According to r2SCANh, thio-LISICON Li4GeS4 has an energy of hydrolysis to H2S of 0.01 eV per H₂O. At the r²SCAN level, Ir1 Ni11 in P4/nmm, #129 shows a volume of 11 Å³ per atom. According to r2SCAN+U, O5 Ta1 W1 in Pba2, #32 has a shear modulus of 87 GPa and a Young's modulus of 227 GPa. At the r2SCAN+U+rVV10 level, Cr1 O7 Ru1 Sb1 in C2, #5 (remark: the magnetic order is undecided) shows a largest atomic moment of 2.09 μB, a magnetisation of 0.24 T, a size of the spin polarisation at Fermi level of 40 % and a lead of parallel spins over the best other order of -23.6 meV per magnetic atom. According to r²SCAN, Co7Ge3 in C2/m has a bulk modulus of 191 GPa. According to r²SCAN, SbO2 (antimony tetroxide) in Cm, #8 (no spin) has a volume of 16 Å³ per atom. In experiments on SbO2 (Pna21), the volume is 12.90 Å³/atom (diffraction). At the r2SCAN+rVV10 level, Bi1 Mo1 S3 in Amm2, #38 shows a density of 6.31 g/cm³, an energy above competing phases of 60 meV/atom, a cohesive energy of 4.24 eV/atom and a states at Fermi level of 0.39 per eV per atom. At the r2SCAN+U level, LiNbO3-type FeInO3 shows a bulk modulus of 186 GPa.